DFT results

ordered NiSe0.25Te0.75 (P4mm, tetragonal) by LDA → bulk modulus 57 GPa
C40 CrSi2 (P6222, hexagonal) by PBEsol → bulk modulus 211 GPa; vs observed: bulk modulus = 172 GPa (single crystal)
B8 AlAs by r2SCAN → bulk modulus 94 GPa; vs observed: bulk modulus = 73 GPa (NiAs type, high-pressure phase, extrapolated to zero pressure, EDXD)
Ru2CoNiSi8 (R3m, rhombohedral) by MACE-MPA-0 (machine-learned potential) → bulk modulus 166 GPa
TiSiC2 (R3m, rhombohedral) by PBEsol → bulk modulus 190 GPa
PdCo3 (Pmmm, orthorhombic) by EAM (force field) → bulk modulus 176 GPa
Ti3Nb2Al3 (P63/mcm) by PET-MAD-S 1.6 (machine-learned potential) → bulk modulus 116 GPa
Pd by LDA → bulk modulus 228 GPa; vs observed: bulk modulus = 180.8 GPa (fcc)
BaCdAlSi2 (P3m1, trigonal) by MACE-MPA-0 (machine-learned potential) → bulk modulus 44 GPa
In4TeSeS2 (P3m1) by PBE+D3(BJ) → bulk modulus 28 GPa
4H-Si by PBE → bulk modulus 88 GPa; vs observed: Si (diamond, Fd-3m): bulk modulus = 98 GPa
Na6BiAs (P4/mmm) by MACE-MPA-0 (machine-learned potential) → bulk modulus 21 GPa